Computed values

As measured, unstrained BN (cubic, F-43m) has a thermal conductivity of 6 W/(cm K) (polycrystal). As measured, unstrained BN (hexagonal (α-BN), P63/mmc) has a thermal conductivity of 2.9 W/(m K) (along c). As measured, unstrained BN (hexagonal, P63/mmc) has a thermal conductivity of 390 W/(m K) (in the basal plane, 298 K, bulk). Calculations on rhombohedral BN (+3% strain applied along the [11-20] axis) with r2SCAN+rVV10 (remark: doubtful: two programs disagree under rev-vdW-DF2) yield a Tr(κL)/3 at 300 K of 366.2 W m⁻¹ K⁻¹, a κ_lat ⊥ c at 300 K of 543.0 W m⁻¹ K⁻¹, a lattice thermal conductivity in the c direction at 300 K of 12.60 W m⁻¹ K⁻¹ and an isotopically pure lattice thermal conductivity κ_pure at 300 K, averaged over x, y and z of 426.2 W m⁻¹ K⁻¹.
With r²SCAN, we obtain for HfNbV4 (F-43m) a lowest ω_opt(Γ) (< 0 if imaginary) of 110.1 1/cm.
Calculations on Ba2TiNbO6 (Fm-3m, cubic) (P = 4 GPa) with r²SCAN yield a density of electronic states g(E) within roughly 0.2 eV on either side of the Fermi level of 0.214 states/eV per atom.
With PET-OMAD-S (machine-learned potential), we obtain for TaTi5C3 (P31m, trigonal) an elastic tensor component C44 of 39.35 GPa, a VRH Poisson's ratio of 0.288, a polycrystalline P-wave velocity of 6.154 km s⁻¹, a polycrystalline transverse sound velocity of 3.357 km s⁻¹ and a θD from the mean sound velocity of 473.4 K.
With revTPSS, we obtain for CuCdAlS3 (Cm, monoclinic) (+2% isotropic strain within the (001) plane) a calculated minimum direct energy gap of 0.747 eV.
With HSE, we obtain for In2SnTe2S3 (P1) a calculated bandgap energy of 1.56 eV.
Calculations on Ca2IrSi (Amm2, orthorhombic) with r²SCAN yield a λep of 0.344 and a mean free path of electrons at 300 K of 8.238 nm.
Experiment gives unstrained MgTiO3 (R-3) a volume of 10.25 Å³/atom (diffraction). With HSE, we obtain for geikielite (MgTiO3) (-1.2% strain applied along the [1-100] axis) a mean atomic volume of 10.1 Å^3/atom.
Calculations on ordered Mg0.25Cd0.75S (P3m1, trigonal) (ε = +3% along [0001], all other strain components zero) with PBEsol+D3(BJ) yield an E_strained − E_unstrained of 6.065 meV per atom and a uniaxial stress (tension positive) of 2.705 GPa.
With r²SCAN, we obtain for Y2BiSbSe6 (Pm, monoclinic) (at the lattice parameters of Y2BiSbS6) a lowest ω_opt(Γ) (< 0 if imaginary) of 52.89 1/cm.
With HSE, we obtain for Y2CuAgSn (Pm, monoclinic) (remark: doubtful: the cell and its end members may not have kept one structure) a mixing enthalpy with respect to Cmmm Y2Cu2Sn and Cmmm Y2Ag2Sn of 8.787 meV per atom.
With optB88-vdW, we obtain for Pd2AuSbSn (P3m1, trigonal) a ΔEf of -0.27 eV/atom.
With mBEEF, we obtain for ordered Mg0.2Zn0.8O (R-3m, rhombohedral) (remark: doubtful) a hole conductivity effective mass (directional harmonic mean) of 1.141 m_0.
With HSE06+D3(BJ), we obtain for SiP (R3m) (remark: doubtful: it includes the strain energy of another functional's geometry) a relative energy vs. the R-3m polymorph of 0.85 meV per atom.
Calculations on Ru2O3 (Immm, orthorhombic) with GFN1-xTB (tight binding) yield a VRH shear modulus G of 30.15 GPa, an isotropic Young's modulus in the Voigt–Reuss–Hill (VRH) scheme of 83.35 GPa, a VRH Poisson's ratio of 0.382, a polycrystalline P-wave velocity of 4.773 km s⁻¹, a polycrystalline transverse sound velocity of 2.083 km s⁻¹ and a θD from the mean sound velocity of 306.3 K.
With vdW-DF2, we obtain for NbAg3Au (Cm) a density of electronic states g(E) within roughly 0.4 eV on either side of the Fermi level of 0.912 states/eV per atom and a mixing enthalpy with respect to I4/m NbAu4 and I4/m NbAg4 of -39.33 meV per atom.